First-principles data

hexagonal La₂O₂S (P3̄m1, trigonal) by r2SCAN+rVV10 -> enthalpy of formation -3.51 eV atom⁻¹ [lab value: formation enthalpy = -1724 kJ/mol (powder, average of compiled experimental values)]
rhombohedral K₄CdP₂ (R3̄m, rhombohedral) by r2SCAN+rVV10 -> enthalpy of formation -0.46 eV atom⁻¹
cubic K₂ReI₆ (Fm3̄m, cubic) by GGA-PBE -> enthalpy of formation -0.63 eV atom⁻¹
LiMgPdGe (F-43m) by GGA-PBE -> enthalpy of formation -0.53 eV atom⁻¹